Computed values

## Li5BiF8 in C2/m
r2SCAN meta-GGA results
volume: 11 Å³ per atom

## Re2Fe2TiSc in Imm2
MACE-MPA-0 (machine-learned potential) results
volume: 15 Å³ per atom

## Na2CsH2F in Immm
r2SCAN meta-GGA results
volume: 19 Å³ per atom

## Sr4ZnIn in P4/mmm
AM05 results
volume: 37 Å³ per atom

## SnMo3S7Te in P3m1, uniaxial [1-100] strain of -0.5%
rVV10 results
volume: 20 Å³ per atom

## InTlRb2O4 in P2/m, (010)-plane biaxial strain: -1%
r2SCAN+D3(BJ)-ATM results
volume: 16 Å³ per atom

## B2ClBr5 in Pm, at 4 GPa
vdW-DF results
volume: 26 Å³ per atom

## LaIn2BiTe4 in P2/m
r2SCAN meta-GGA results
volume: 36 Å³ per atom

## wurtzite aluminum phosphide in P63mc, (0001)-plane biaxial strain: +1%
r2SCAN meta-GGA results
volume: 21 Å³ per atom

## Ir2TaMg in I4/mmm
PET-OMat-S (machine-learned potential) results
volume: 16 Å³ per atom

## tritin tetroxide (Sn3O4) in P21/c
rVV10 results
volume: 17 Å³ per atom

## B4PAsSb2 in Amm2
DFT (PBEsol) results
volume: 15 Å³ per atom

## RuWVTa in P4mm, uniaxial [110] strain of -3%
r2SCAN meta-GGA results
volume: 15 Å³ per atom

## HgPb5Se6 in C2/m
r2SCAN meta-GGA results
volume: 29 Å³ per atom

## molybdenum (Mo) in Pm-3n
DFT-LDA results
volume: 15 Å³ per atom
observed: Mo (Im-3m): volume 15.58 Å³/atom (diffraction)

## InNi3Ag2 in R-3m
PET-OMat-S (machine-learned potential) results
volume: 15 Å³ per atom

## Cu2Ni in C2/m
r2SCAN meta-GGA results
volume: 11 Å³ per atom

## Ge13C in I-4m2, (001)-plane biaxial strain: -1%
r2SCAN meta-GGA results
volume: 21 Å³ per atom

## PtCs2F4Cl2 in I4/mmm
PET-MAD-S 1.6+D3(BJ) (machine-learned potential) results
volume: 22 Å³ per atom

## Ag2TeI6 in P-31m
DFT-LDA results
volume: 33 Å³ per atom

## CuLi5O4 in C2/m, (100)-plane biaxial strain: -1.5%
r2SCAN meta-GGA results
volume: 9 Å³ per atom

## cubic Laves phase Co2Zr, uniaxial [001] strain of +0.8%
TM results
volume: 13 Å³ per atom
observed: unstrained Co2Zr (Fd-3m): volume 13.89 Å³/atom (diffraction)

## ZnCdMgO3 in P3m1, uniaxial [1-100] strain of -0.75%
DFT (PBEsol) results
volume: 13 Å³ per atom

## GaPd5Se in P4/mmm
PET-MAD-S 1.6 (machine-learned potential) results
volume: 16 Å³ per atom

## body-centered tetragonal indium, uniaxial [001] strain of +1%
PET-OMat-S (machine-learned potential) results
volume: 27 Å³ per atom
observed: unstrained In (I4/mmm): volume 26.14 Å³/atom (diffraction)

## Al4InN2P3 in R3m, (10-10)-plane biaxial strain: +3%
DFT (PBEsol) results
volume: 18 Å³ per atom

## Al8HfTi3 in P3m1
BEEF-vdW results
volume: 16 Å³ per atom

## Nb3VC2N2 in P3m1
r2SCAN meta-GGA results
volume: 11 Å³ per atom

## PbZnAg2Te4 in I-42m, at 2 GPa
r2SCAN+SOC results
volume: 32 Å³ per atom

## TiPtSi in F-43m
LAK results
volume: 17 Å³ per atom

## Mg2Al2S2Se3 in P-3m1, -4.5% uniaxial strain along [1-100]
PET-OMAD-S+D3(BJ) (machine-learned potential) results
volume: 20 Å³ per atom

## AlRhRuTi in F-43m
MS2 results
volume: 14 Å³ per atom